Calculated properties

Formula  Space group  System  Functional  Remark  Highest Γ-point phonon frequency [cm-1]  measured
ZnCd₂Cl₆  P3̄m1  -  PET-MAD-S 1.6+D3(BJ) (machine-learned potential)  without LO-TO splitting  259  -
HgPbS₂  R3̄m  at 2 GPa  PET-OMAD-S (machine-learned potential)  without LO-TO splitting  241  -
SmMn2AlAs  I4mm  -  SevenNet-0 (machine-learned potential)  without LO-TO splitting  323  -
2H-aluminium phosphide  -  -2% uniaxial strain along [1-100]  GFN1-xTB (tight binding)  without LO-TO splitting  384  -
CoMoSi  F4̄3m  -  DFT-PBEsol  without LO-TO splitting  331  -
SbBP₂  P3̄m1  -  r²SCAN+rVV10  without LO-TO splitting  801  -
Ru₃Lu₂Si₅  Ibam  -  DFT-PBE  without LO-TO splitting  459  -
Au₂Ag  Immm  -  DFT (LDA)  without LO-TO splitting  159  -
VTi₂ZrSi₄  Pmm2  -  DFT-PBEsol  without LO-TO splitting  419  -
ordered Mg₀.₅Zn₀.₅Al₂O₄  Cm  -  SevenNet-l3i5 (machine-learned potential)  without LO-TO splitting  746  -
strontium zirconium oxide (SrZrO₃)  Amm2  -  CHGNet 0.3.0 (machine-learned potential)  without LO-TO splitting  539  -
lanthanum zinc titanate (La₂ZnTiO₆)  P4/mmm  -  PET-OMat-S (machine-learned potential)  without LO-TO splitting  677  -
ordered In₀.₇₅Al₀.₂₅P  R3m  -  DFT-PBEsol  without LO-TO splitting  429  -
InCuNiCo  F4̄3m  -  PET-OMat-S (machine-learned potential)  without LO-TO splitting  214  -
NbZrPbNaO₆  F4̄3m  -  SevenNet-0 (machine-learned potential)  without LO-TO splitting  825  -
KCuTiN2  P-4m2  +1% biaxial strain in the (001) plane  PET-OMAD-S (machine-learned potential)  without LO-TO splitting  533  -
alpha-disodium disulfide  -  at 1 GPa  DFT (LDA)  doubtful; without LO-TO splitting  475  NaS (P63/mmc) at ambient pressure: highest zone-centre phonon = 450 cm⁻¹ (powder, Raman)
BiNaSe₂  R3̄m  on the lattice of AgBiSe2  PET-MAD-S 1.6 (machine-learned potential)  without LO-TO splitting  182  -
tungsten disulphide (WS₂)  P6₃/mmc  -1% biaxial strain in the (0001) plane  PBE+D3(BJ)  without LO-TO splitting  443  unstrained WS2 (P63/mmc): highest zone-centre phonon = 438.3 cm⁻¹ (powder, 300 K, infrared reflectance)
ordered Hg₀.₅Zn₀.₅Se  P3m1  -  PET-OMat-S (machine-learned potential)  without LO-TO splitting  194  -
rock-salt HfC  Fm-3m  -  DFT (LDA)  without LO-TO splitting  458  -
WTiSi₂  Pmm2  -  DFT (LDA)  without LO-TO splitting  441  -
Ta2Nb3CN4  Amm2  -  PET-OMat-S (machine-learned potential)  without LO-TO splitting  640  -
SnSi7C8  P3m1  -2% uniaxial strain along [0001]  DFT-PBEsol  without LO-TO splitting  963  -